First-principles data

BaMnO6Si2 (space group P2_1) was studied in r²SCAN+U, where its volume per atom equals 15.8 A^3/atom.
Within r²SCAN+U, Mo3O5 (space group C2/c) is found to have a volume per atom of 12.2 A^3/atom.
In experiments on KO3 (I4/mcm), the volume is 16.64 Å³/atom (253 K, diffraction). KO3 (potassium ozonide) (space group P2_1) was studied in r²SCAN, where its volume per atom equals 15.6 A^3/atom.
Within r²SCAN+rVV10, AuCs3Pb4 (space group P-4m2) is found to have a volume per atom of 44.5 A^3/atom.
Within GGA-PBEsol, Al4Fe4NiW (space group P4/nmm) is found to have a volume per atom of 11.7 A^3/atom.
BCoFe (space group P4/mbm) was studied in r²SCAN, where its volume per atom equals 8.9 A^3/atom.
BaZn2Ge2 (space group I4/mmm) was studied in r²SCAN, where its volume per atom equals 21.6 A^3/atom.
Measurements on AlLiO6Si2 (C2/c) find a volume of 9.71 Å³/atom (293 K, diffraction). AlLiO6Si2 (space group Aea2) was studied in r²SCAN, where its volume per atom equals 12.5 A^3/atom.
Within r²SCAN+rVV10, Ag2KLaTe4 (space group I4mm) is found to have a volume per atom of 29.3 A^3/atom.
In the lab, CaSiO3 (P-1) shows a volume of 13.26 Å³/atom (diffraction). calcium metasilicate perovskite (space group I4/mcm) was studied in GGA-PBE, where its volume per atom equals 9.4 A^3/atom.
Cu3GdMg2 (space group P4/nmm) was studied in r²SCAN, where its volume per atom equals 17.4 A^3/atom.
As measured, RbScO2 (P63/mmc) has a volume of 14.63 Å³/atom (diffraction). Within r²SCAN+rVV10, RbScO2 (space group P63/mmc) is found to have a volume per atom of 14.4 A^3/atom.
When Nd2NiO4 (I4/mmm) is measured, the volume is 12.96 Å³/atom (diffraction). Nd2NiO4 (space group I4/mmm) was studied in r²SCAN+U, where its volume per atom equals 12.9 A^3/atom.
Within r²SCAN, AuLa2RhSn2 (space group P2_1/m) is found to have a volume per atom of 24.7 A^3/atom.
Within r²SCAN, Ca2MgH4Te (space group P4/mmm) is found to have a volume per atom of 15.3 A^3/atom.
cubic cesium strontium chloride (space group Pm-3m) was studied in r²SCAN, where its volume per atom equals 36.5 A^3/atom.
Within r²SCAN+U, AgCrF5 (space group C2/c) is found to have a volume per atom of 13.4 A^3/atom.
Within r²SCAN+rVV10, Fe(OH)Cl2·H2O (space group P1) is found to have a volume per atom of 13.2 A^3/atom.
Within r²SCAN+rVV10, HfK2MgSe4 (space group P2/m) is found to have a volume per atom of 25.6 A^3/atom.
Within r²SCAN, BiIrMgNaO6 (space group P2_1) is found to have a volume per atom of 11.8 A^3/atom.
AcCl5Cs2 (space group Cmcm) (spin-unpolarized) was studied in GGA-PBE, where its volume per atom equals 39.5 A^3/atom.
Ir4Ni3Os2 (space group P4/mmm) was studied in r²SCAN, where its volume per atom equals 13.0 A^3/atom.
Within GGA-PBE, BaVO3 (space group P63/mmc) is found to have a volume per atom of 14.0 A^3/atom.
B6ScV2 (space group P6/mmm) was studied in GGA-PBE, where its volume per atom equals 8.5 A^3/atom.
Experiment gives SiC (P3m1) a volume of 10.34 Å³/atom (diffraction). Within r²SCAN, 10H-SiC (space group P3m1) is found to have a volume per atom of 10.3 A^3/atom.
Within r²SCAN+rVV10, SrGe3Br5 (space group P-3m1) is found to have a volume per atom of 32.2 A^3/atom.
As2NiRb2 (space group Cmcm) was studied in r²SCAN, where its volume per atom equals 29.0 A^3/atom.
Within r²SCAN+rVV10, CrNbO4 (chromium niobate) (space group Pnc2) is found to have a volume per atom of 10.6 A^3/atom.
Experimentally, BaNiO2 (Cmcm) has a volume of 15.66 Å³/atom (diffraction). Within r²SCAN+U, BaNiO2 (space group Fdd2) is found to have a volume per atom of 15.4 A^3/atom.
Within GGA-PBE, B12Be2Mg5 (space group P6/mmm) is found to have a volume per atom of 9.4 A^3/atom.
In the lab, VO (Fm-3m) shows a volume of 8.74 Å³/atom (diffraction). VO (vanadium monoxide) (space group Cmcm) was studied in r²SCAN+U, where its volume per atom equals 10.0 A^3/atom.
Within GGA-PBE, vacancy-ordered double perovskite Cl6MoRb2 is found to have a volume per atom of 30.0 A^3/atom.